Simulation summary

| Crystal | Space group | System | Method | Remark | Net moment [μB/atom] | expt. |
|---|---|---|---|---|---|---|
| V-Cu compound VCu3 | No. 221 | - | HISS | - | 0.87 | - |
| TiFe5 | F-43m | at 5 GPa | PBEsol | - | 1.54 | - |
| iron zinc germanide (Fe6ZnGe) | No. 123 | +1.6% biaxial strain parallel to (001), zero out-of-plane strain | LDA | - | 1.72 | - |
| rubidium vanadium bromide (RbVBr3) | No. 194 | - | HSE03 | not the ground state | 0.60 | - |
| Hf1 S4 Se2 V2 | No. 164 | - | r2SCAN | - | 0.23 | - |
| Cd3FeCu2O6 | C2/m | - | LDA+SOC | - | 0.28 | - |
| Hf-Ag-Ni-Cu compound HfAgNiCu | No. 47 | constrained to the HfRhNiCu lattice | r2SCAN | - | 0.00 | - |
| Mn-Pd compound MnPd3 | No. 166 | - | r2SCAN | - | 1.21 | - |
| lanthanum chromium silicide (LaCrSi2) | No. 63 | - | PBEsol | not the ground state | 0.26 | - |
| Fe-Ni compound FeNi7 | No. 225 | constrained to the FePd7 lattice | r2SCAN+rVV10 | - | 1.13 | - |
| B19 TiAu | - | under biaxial strain of +1.5% in the (001) plane | PBEsol | - | 0.28 | - |
| Ti-Mn-Rh-Sn compound TiMnRhSn | No. 216 | constrained to the TiMnCoSn lattice | LDA | - | 0.00 | - |
| cobalt vanadium oxide (CoV2O6) | No. 12 | - | optB86b-vdW | - | 0.33 | saturation moment per atom = 0.5 μB (powder, in a saturating field, 2 K, SQUID-VSM) |
| Mn-Fe-Zn compound MnFeZn4 | No. 123 | uniaxially strained by +1.6% along [100] | HISS | - | 1.19 | - |
| Zr-Cr-Au compound Zr2CrAu | No. 225 | constrained to the Zr2MoAu lattice | PBEsol | - | 0.00 | - |
| Ir-Ni compound IrNi5 | No. 65 | under biaxial strain of -0.75% in the (010) plane | r2SCAN | - | 0.78 | - |
| Sc-Ir-Au compound Sc4IrAu | No. 123 | - | r2SCAN | doubtful: a missing or small moment may come from starting with too little spin, or none | 0.00 | - |
| cadmium cobalt copper oxide (CdCoCu4O6) | No. 25 | - | PBEsol | not the ground state | 0.22 | - |
| CoPdNi4 | P3m1 | - | r2SCAN+rVV10 | - | 0.86 | - |
| Al3VO4Cl4 | Fmm2 | on the lattice of Sc3VO4Cl4 | rVV10 | - | 0.17 | - |
| LaNiSb | F-43m | on the lattice of LuNiSb | LDA | - | 0.00 | - |
| Co-Ni-Ag compound CoNiAg4 | No. 123 | constrained to the CoNiCu4 lattice | TM | - | 0.24 | - |
| Rh-Mn compound RhMn | No. 221 | constrained to the RhGa lattice | SOGGA11 | - | 2.04 | - |
| Co4Al3Sn | P4/mmm | on the lattice of Co4Al3Ge | r2SCAN | - | 0.20 | - |
| strontium cobalt fluoride (SrCoF6) | No. 166 | uniaxially strained by +1.5% along [1-100] | PBEsol | - | 0.12 | - |
| silver nickel aluminum oxide (AgNi2AlO4) | No. 121 | - | PBEsol+SOC | - | 0.50 | - |
| TiHfW2N4 | Pmm2 | - | LDA | - | 0.00 | - |
| Hg1 Mn5 S2 Te4 | No. 156 | constrained to the Cd5HgS2Te4 lattice | PBEsol | - | 2.07 | - |
| ordered VSe0.25S1.75 | No. 160 | - | HSE06+D3(BJ) | - | 0.33 | - |
| CoGe2I6 | C2/m | - | SCAN+rVV10 | - | 0.33 | - |
| NiCoSe2 | R-3m | - | SCAN | - | 0.20 | - |
| inverse Heusler Mn2RuSn | F-43m | -0.5% biaxial strain in the (111) plane | r2SCAN+rVV10 | - | 2.00 | - |